AM05 run on SnMgPbTe3 in Imm2, #44 finished: frequency of the lowest Γ-point optical mode (negative values denote imaginary frequencies) = 37.34 cm^-1
optB88-vdW run on wurtzite CdTe, [0001] axis strained uniaxially by -0.5% finished: frequency of the lowest Γ-point optical mode (negative values denote imaginary frequencies) = 26.61 cm^-1
PET-OMat-S (machine-learned potential) run on VCr7 in I4/mmm finished: frequency of the lowest Γ-point optical mode (negative values denote imaginary frequencies) = 189.9 cm^-1
DFT-PBEsol run on CaNb2O6 in C2/m finished: frequency of the lowest Γ-point optical mode (negative values denote imaginary frequencies) = 139.8 cm^-1, one-third of the trace of the high-frequency dielectric tensor = 4.289, Tr(κ_L)/3 at 300 K = 5.803 W/m-K, isotopically pure lattice thermal conductivity κ_pure at 300 K, averaged over x, y and z = 5.815 W/m-K, long-wavelength index of refraction (isotropic average) = 2.071; vs lab value: CaNb2O6 (Pbcn): refractive index 2.07 (along a, alpha index)
DFT-PBEsol run on HgCd2Se3 in Cc, #9, under biaxial strain of +1.5% in the (001) plane finished: frequency of the lowest Γ-point optical mode (negative values denote imaginary frequencies) = 25.73 cm^-1
DFT-PBEsol run on Li2CN2 in R-3m finished: frequency of the lowest Γ-point optical mode (negative values denote imaginary frequencies) = 194.2 cm^-1, one-third of the trace of the high-frequency dielectric tensor = 2.988, long-wavelength index of refraction (isotropic average) = 1.729, birefringence (n_e − n_o) = 0.469
sX-LDA run on CsHI2 in I4/mcm finished: frequency of the lowest Γ-point optical mode (negative values denote imaginary frequencies) = 18.25 cm^-1
N12 run on Zr2Co in I4/mmm finished: frequency of the lowest Γ-point optical mode (negative values denote imaginary frequencies) = 134.8 cm^-1
MACE-MPA-0 (machine-learned potential) run on K3ScCl6 in R-3, +1.6% uniaxial strain along [0001] finished: frequency of the lowest Γ-point optical mode (negative values denote imaginary frequencies) = 44.22 cm^-1
DFT-PBEsol run on Ca2Sn3O8 in C2/m, -1% uniaxial strain along [010] finished: frequency of the lowest Γ-point optical mode (negative values denote imaginary frequencies) = 116.0 cm^-1, one-third of the trace of the high-frequency dielectric tensor = 3.748, long-wavelength index of refraction (isotropic average) = 1.936
PET-OMat-S (machine-learned potential) run on AlIn6As7 in R3m, #160 finished: frequency of the lowest Γ-point optical mode (negative values denote imaginary frequencies) = 25.40 cm^-1, Tr(κ_L)/3 at 300 K = 14.04 W/m-K, lattice thermal conductivity perpendicular to the c axis at 300 K = 15.01 W/m-K, κ_L along the c axis at 300 K = 12.10 W/m-K, isotopically pure lattice thermal conductivity κ_pure at 300 K, averaged over x, y and z = 14.06 W/m-K
PET-OMAD-S (machine-learned potential) run on ScAgO2 in P63/mmc finished: frequency of the lowest Γ-point optical mode (negative values denote imaginary frequencies) = 17.67 cm^-1, Tr(κ_L)/3 at 300 K = 16.72 W/m-K, lattice thermal conductivity perpendicular to the c axis at 300 K = 15.19 W/m-K, κ_L along the c axis at 300 K = 19.77 W/m-K, isotopically pure lattice thermal conductivity κ_pure at 300 K, averaged over x, y and z = 16.77 W/m-K
DFT-HSE06 run on Pd3Sc2Mg in P4/mmm, #123, [110] axis strained by +3.6%, remaining dimensions unchanged finished: frequency of the lowest Γ-point optical mode (negative values denote imaginary frequencies) = 70.89 cm^-1
DFT-PBEsol run on Rh4Cr in I4/m, #87, [100] axis strained by +1%, remaining dimensions unchanged finished: frequency of the lowest Γ-point optical mode (negative values denote imaginary frequencies) = 160.8 cm^-1
DFT-r2SCAN run on EuZn3In in I4mm finished: frequency of the lowest Γ-point optical mode (negative values denote imaginary frequencies) = 38.09 cm^-1
DFT-PBEsol run on TiGeO4 in I-4m2, #119, under biaxial strain of +1% in the (001) plane finished: frequency of the lowest Γ-point optical mode (negative values denote imaginary frequencies) = 181.5 cm^-1, Tr(κ_L)/3 at 300 K = 18.87 W/m-K, lattice thermal conductivity perpendicular to the c axis at 300 K = 20.57 W/m-K, κ_L along the c axis at 300 K = 15.46 W/m-K, isotopically pure lattice thermal conductivity κ_pure at 300 K, averaged over x, y and z = 19.15 W/m-K
DFT (LDA) run on ZnLaSi in P-6m2, #187, under biaxial strain of +1% in the (0001) plane finished: frequency of the lowest Γ-point optical mode (negative values denote imaginary frequencies) = 109.9 cm^-1
DFT-HSE06 run on SiGe9 in I-4m2, #119, [110] axis strained uniaxially by -0.8% finished: frequency of the lowest Γ-point optical mode (negative values denote imaginary frequencies) = 67.23 cm^-1
DFT-PBEsol run on Cu2Mg2Ca3As4 in P-3m1, #164 finished: frequency of the lowest Γ-point optical mode (negative values denote imaginary frequencies) = 62.28 cm^-1
DFT-r2SCAN run on Hg3SSe2 in P3m1, #156 finished: frequency of the lowest Γ-point optical mode (negative values denote imaginary frequencies) = 15.59 cm^-1
DFT-PBEsol run on Cu2MgGeTe3Se in Cm, #8 finished: frequency of the lowest Γ-point optical mode (negative values denote imaginary frequencies) = 43.46 cm^-1
DFT-PBEsol run on WGeSi in I4mm, #107 finished: frequency of the lowest Γ-point optical mode (negative values denote imaginary frequencies) = 186.0 cm^-1, phonon resistivity ρ_ph perpendicular to c at T = 300 K = 19.92 μΩ-cm, c-axis electron-phonon resistivity at 300 K = 11.47 μΩ-cm, λ_ep = 0.116, conduction-electron mean free path at 300 K = 27.38 nm
DFT-PBEsol run on MgRa2F6 in I4/mmm, #139 finished: frequency of the lowest Γ-point optical mode (negative values denote imaginary frequencies) = 61.41 cm^-1, one-third of the trace of the high-frequency dielectric tensor = 2.622, long-wavelength index of refraction (isotropic average) = 1.619, birefringence (n_e − n_o) = -0.010
DFT-HSE06 run on Nb2ZnGa5 in Cmmm, on the lattice of Hf2ZnGa5 finished: frequency of the lowest Γ-point optical mode (negative values denote imaginary frequencies) = 73.30 cm^-1